DFT results

crystal, space group, case, method, remark, result, observed
HfNbO4, P21, -, MACE-MPA-0 (machine-learned potential), -, Voigt–Reuss–Hill shear modulus 66.61 GPa; E_Hill 179.4 GPa; maximum zone-centre phonon frequency ω_max of the modelled cell 659.8 1/cm; Poisson's ratio ν_H in the Hill approximation 0.346; longitudinal wave velocity of the polycrystalline aggregate 5.919 km/s; transverse wave speed c_T in a polycrystalline solid 2.869 km/s, -
AlSbO3, Pm-3m, -, PBEsol, -, conduction-band effective mass 0.15 m_e, -
Sb3AlAs2P2, Pm, 2 + 2 superlattice, MACE-MPA-0 (machine-learned potential), -, volume per atom 24.5 Å³/atom, -
Pb2FeSe2Te, P3m1, -, PET-OMat-S (machine-learned potential), -, Voigt–Reuss–Hill shear modulus 18.91 GPa; E_Hill 50.13 GPa; elastic stiffness coefficient c11 65.02 GPa; elastic stiffness coefficient c12 33.63 GPa; elastic stiffness coefficient c13 39.75 GPa; elastic stiffness coefficient c33 78.70 GPa, -
rutile-type tungsten dioxide, -, -, PBE+D3(BJ)-ATM, -, volume per atom 11.1 Å³/atom, WO2 (P21/c): volume = 11.09 Å³/atom (diffraction)
NbReP2, Pmm2, -, PBEsol, -, ΔE_f -0.68 eV/atom, -
ZrSSe, -, "2D sheet, two layers, turned 180°, S over Zr", HSEsol, -, theoretical E_g^dir 1.863 eV, -
AgAuYTlO4, P3m1, 1 + 1 superlattice, BLYP, doubtful, average DOS within approximately ±0.4 eV of the Fermi level 0.096 states/eV per atom, -